{"compound": "ordered W0.25Mo0.75O3", "system": "ultrathin sheet", "method": "DFT-PBEsol", "cell parameter a [angstrom]": 3.753, "b [angstrom]": 7.453, "mean distance to the closest neighbouring atom [angstrom]": 1.796, "vertical distance between the top and bottom atoms [angstrom]": 6.346}
{"compound": "ScInAl4N6", "space_group": "Cm", "system": "under biaxial strain of -1.5% in the (010) plane", "method": "DFT-PBEsol", "cell parameter a [angstrom]": 5.547, "b [angstrom]": 9.922, "cell length c [angstrom]": 5.035, "ρ_calc [g/cm³]": 4.215, "mean distance to the closest neighbouring atom [angstrom]": 1.922, "d_min(N–first shell) [angstrom]": 1.874}
{"compound": "PtNi3Ge4", "space_group": "P21/m", "method": "WC", "remark": "doubtful: it includes the strain energy of another functional's geometry", "E_form [eV/atom]": -0.39}
{"compound": "PtNi2", "space_group": "I4/mmm", "method": "DFT-PBEsol", "E_form [eV/atom]": -0.03}
{"compound": "δ-TaN", "space_group": "Fm-3m", "method": "DFT-r2SCAN", "bulk modulus [GPa]": 352, "measured": "TaN (phase not stated): bulk modulus = 288 GPa"}
{"compound": "PbSnCl4", "system": "ultrathin sheet, +4% uniaxial strain along the shortest lattice vector", "method": "DFT-PBEsol", "conduction band minimum below the vacuum level [eV]": 4.40}
{"compound": "MnWSb2", "space_group": "P-3m1", "system": "at 1.5 GPa", "method": "DFT-PBE", "remark": "doubtful: the k-mesh, or the interpolation on it, may be too coarse", "N(EF) [states/eV per atom]": 0.807, "mean carrier speed at the Fermi energy [10⁵ m/s]": 3.370, "spin polarization near the Fermi level [%]": -0.79}
{"compound": "GeAs2S2Te2", "space_group": "Imm2", "method": "SevenNet-l3i5 (machine-learned potential)", "E_form [eV/atom]": 0.01}
{"compound": "LiOH", "space_group": "P4/nmm", "system": "under biaxial strain of +2% in the (001) plane", "method": "PBE+D3(BJ)", "lowest optical phonon frequency at Γ (imaginary shown as negative) [cm-1]": 289.0, "mean high-frequency relative permittivity": 2.373, "polarization-averaged long-wavelength refractive index": 1.541, "refractive index difference ne − no": -0.040, "measured": "unstrained LiOH (P4/nmm): refractive index = 1.464 (at 589 nm)"}
{"compound": "FeCo2PtNi4", "space_group": "P4mm", "method": "EAM (force field)", "lowest optical phonon frequency at Γ (imaginary shown as negative) [cm-1]": 116.1}
{"compound": "BiSbSTe2", "space_group": "R3m", "method": "DFT-r2SCAN", "remark": "doubtful: it includes the strain energy of another functional's geometry", "E_form [eV/atom]": -0.24}
{"compound": "rock-salt HfN", "space_group": "Fm-3m", "method": "revTPSS", "density of states within about 0.2 eV of the Fermi energy [states/eV per atom]": 0.302, "mean carrier speed at the Fermi energy [10⁵ m/s]": 10.99}
{"compound": "Nb4Co7Cu", "space_group": "P2/m", "method": "RPBE", "density of states within about 0.4 eV of the Fermi energy [states/eV per atom]": 1.512}
{"compound": "Zn2NCl", "space_group": "P3m1", "system": "under biaxial strain of -1% in the (0001) plane", "method": "PET-MAD-S 1.6+D3(BJ) (machine-learned potential)", "lowest optical phonon frequency at Γ (imaginary shown as negative) [cm-1]": 77.80}
{"compound": "ordered Ca3P0.5As1.5", "space_group": "R-3m", "method": "PET-MAD-S 1.6 (machine-learned potential)", "bulk modulus [GPa]": 40}
{"compound": "Li4AgInSn2", "space_group": "R-3m", "system": "uniaxial strain ε = +0.75% along [11-20]", "method": "DFT (LDA)", "density of states within about 0.2 eV of the Fermi energy [states/eV per atom]": 0.331}